Simulation summary

optB86b-vdW predicts that half-Heusler TiCoSb has a volume of 16.7 Å³ per atom.

HSE06 hybrid DFT gives Co2TiSi [Fm-3m] a volume of 11.8 Å³ per atom.

r2SCAN meta-GGA predicts that LiSn2As2 [R-3m] has a cohesive energy (Ec) of 3.04 eV per atom.

Experimentally, NiSi (Pnma) has a volume of 12.10 Å³/atom (diffraction). PET-OMATPES (a learned potential that was trained on r2SCAN), at its own relaxed structure and not DFT's predicts that MnP-type NiSi [Pnma] has a volume of 11.9 Å³ per atom.

As measured, K (Im-3m) has a = 5.23 Å. HSEsol predicts that K [Im-3m] has a cell length a of 5.272 angstrom.

When Mn2Mo3O8 (P63mc) is measured, the volume is 11.50 Å³/atom (diffraction). HSE06+D3 predicts that Mn2Mo3O8 [P6_3mc] (remark: D3 may have made this false) has a volume of 11.2 Å³ per atom.

Experimentally, YB4 (P4/mbm) has a volume of 10.16 Å³/atom (diffraction). SCAN predicts that YB4 [P4/mbm] has a volume of 10.1 Å³ per atom.

CAM-B3LYP predicts that Ba4B11O20F [Cmc2_1] (with r2SCAN cell and atomic positions) has a theoretical minimum vertical gap between the valence and conduction bands of 9.81 eV.

In the lab, ZrNiSn (F-43m) shows a band gap of 0.66 eV (half-Heusler, single crystal, ARPES). optB86b-vdW gives ZrNiSn half-Heusler a theoretical band gap of 0.50 eV.

When Ta2AlC (P63/mmc) is measured, the shear modulus is 121 GPa (211 MAX phase), the Young's modulus is 292 GPa (polycrystal, experiment) and the Poisson's ratio is 0.2 (211 MAX phase). DFT (PBE) gives Ta2AlC MAX phase [P6_3/mmc] a shear modulus (isotropic average) of 124 GPa, a polycrystalline elastic modulus E of 306 GPa, a Poisson coefficient ν in the isotropic approximation of 0.238, an elastic stiffness coefficient c11 of 341 GPa, an elastic stiffness coefficient c12 of 116 GPa and an elastic stiffness coefficient c13 of 128 GPa.

Experiment gives NaMnF3 (Pnma) a volume of 12.76 Å³/atom (diffraction). r2SCAN meta-GGA predicts that NaMnF3 [Pnma] has a volume of 12.6 Å³ per atom.

LC-ωPBE gives Li2O [Fm-3m] (on the r2SCAN structure) a theoretical minimum vertical gap between the valence and conduction bands of 12.67 eV.

HSE06+D3 predicts that InBr3 [C2/m] has a theoretical band gap of 3.77 eV.

r2SCAN+rVV10 predicts that scheelite-type CaMoO4 [I4_1/a] has a cohesive energy (Ec) of 6.06 eV per atom.

As measured, TbN (Fm-3m) has a volume of 15.01 Å³/atom (diffraction). HSE06+D3 gives TbN [Fm-3m] a volume of 14.4 Å³ per atom.

r2SCAN meta-GGA predicts that double perovskite Ba2YTaO6 [Fm-3m] (remark: of the electrons alone, at long wavelengths) has a refraction index of 2.06 and a refractive index anisotropy (Δn) of 0.000.

optB88-vdW gives gamma'-MoC [P63/mmc] a volume of 10.6 Å³ per atom.

In the lab, RbI (Fm-3m) shows a refractive index of 1.6474 (at 589.3 nm). BLYP gives rock-salt RbI [Fm-3m] (remark: of the electrons alone, at long wavelengths) a refraction index of 1.61 and a refractive index anisotropy (Δn) of 0.000.

In experiments on Mg2Pb (Fm-3m), the volume is 26.62 Å³/atom (diffraction). r2SCAN+D4 predicts that Mg2Pb [Fm-3m] has a volume of 26.3 Å³ per atom.

Experimentally, Ni2Mo3O8 (P63mc) has a band gap of 1.7 eV (polar hexagonal A2Mo3O8 (kamiokite type), single crystal, optical transmittance). vdW-DF-cx gives Ni2Mo3O8 [P6_3mc] a theoretical band gap of 0.23 eV.

revPBE predicts that In4(P2S6)3 [P2_1/c] (remark: it relaxed far from the starting structure) has an enthalpy of formation of -0.34 eV per atom.

In the lab, SrO (Fm-3m) shows a highest zone-centre phonon of 224 cm⁻¹. PBE0 gives rock-salt SrO [Fm-3m] (remark: without LO-TO splitting) a highest-frequency Γ mode without LO–TO splitting of 209 cm^-1.

r2SCAN meta-GGA gives Na2B8O13 [P21/c] a theoretical minimum vertical gap between the valence and conduction bands of 6.18 eV.

As measured, Fe7C3 (phase not stated) has a bulk modulus of 186 GPa (300 K, ferromagnetic, powder X-ray diffraction). DFT-LDA predicts that Fe7C3 [Pnma] has a bulk elastic modulus of 289 GPa.